Computed values

formula & space group & case & observed & theory & remark & average volume per atom [Å3/atom] \\
\hline
Al$_6$N$_5$Sb & R3 & - & - & vdW-DF2 & - & 13.5 \\
GaAl$_2$Cr$_6$B$_6$ & C2/m & - & - & DFT (PBEsol) & - & 9.3 \\
Co$_2$FeMnAs$_2$ & Pmc2$_1$ & - & - & MACE-MPA-0 (machine-learned potential) & - & 12.9 \\
Ga6TeSe2S3 & P3m1 & - & - & MACE-MPA-0+D3(BJ) (machine-learned potential) & - & 24.1 \\
Ga$_2$In$_3$BSb$_6$ & P3m1 & +2% biaxial strain in the (11-20) plane & - & PET-OMat-S (machine-learned potential) & - & 32.0 \\
NiCrF$_6$ & R$\bar{3}$ & - & - & GAM & - & 12.1 \\
Pt$_2$PdMg$_4$ & R$\bar{3}$m & - & - & HISS & - & 17.6 \\
C$_{12}$H$_{14}$N$_4$O$_2$ & P2$_1$/c & at 6 GPa & C12H14N4O2 (P21/c) at ambient pressure: volume 9.33 Å³/atom (288 K, diffraction) & PET-OMat-S+D3(BJ) (machine-learned potential) & - & 7.2 \\
ScGe3BiTe6 & R3m & at 4 GPa & - & DFT-LDA & - & 26.2 \\
hexagonal WC & P-6m2 & -3% uniaxial strain along [11-20] & unstrained WC (P-6m2): volume 10.38 Å³/atom (300 K, diffraction) & HSE12s & - & 10.0 \\
Nb$_2$N & I4$_1$/amd & - & - & MS-PBEl & - & 13.3 \\
ScRuZn5 & P4/mmm & +1.2% biaxial strain in the (001) plane & - & MACE-MPA-0 (machine-learned potential) & doubtful: it relaxed to a cell whose proportions differ from the given one's by over 8% & 17.4 \\
TaAs & I41md & -1% uniaxial strain along [100] & - & DFT (PBEsol) & - & 17.0 \\
LiCa2AgP2 & P-6m2 & - & - & DFT (PBEsol) & - & 19.6 \\
MgAu5Ag2 & I4/mmm & +0.75% biaxial strain in the (100) plane & - & PET-OMAD-S (machine-learned potential) & - & 16.9 \\
Sc4AuAg2Al & R-3m & - & - & HSE06 hybrid DFT & - & 19.9 \\